Computed values

crystal; space group; method; remark; formation energy per atom [eV atom⁻¹]; observed
InAlAs2; P3m1, No. 156; PBEsol; -; -0.29; -
V2N; P42/mnm; HSE06; -; -0.97; V2N (P-31m): formation enthalpy -264.5 kJ/mol, or -0.9138 eV/atom (298 K)
VCl3; C2/m, No. 12; r2SCAN+D3(BJ); -; -1.66; VCl3 (R-3): formation enthalpy -580.8 kJ/mol (298 K, standard value quoted from the CRC Handbook)
V6Al2C; Immm, No. 71; MS1; doubtful: it includes the strain energy of another functional's geometry; -0.27; -
Y2MnIr4As3; P-4m2, No. 115; HSE06; "not the ground state; doubtful: it includes the strain energy of another functional's geometry"; -0.86; -
Sr2PdH4; I4/mmm, No. 139; r²SCAN; -; -0.63; -
Ni3Fe; P6_3/mmc, No. 194; r²SCAN; -; -0.11; -
C10H24As2O4; C2/m, No. 12; rVV10; -; -0.28; -
Ta2O5; Cmmm, No. 65; r²SCAN; -; -3.10; Ta2O5 (phase not stated): formation enthalpy -486 kcal/mol (298 K)
V6TeSe; P-3, No. 147; r²SCAN; -; -0.23; -
Hg3Zn2Se5; Cm, No. 8; vdW-DF2; -; -0.29; -
PbZn2SnS4; Pmmm; optPBE-vdW; -; -0.49; -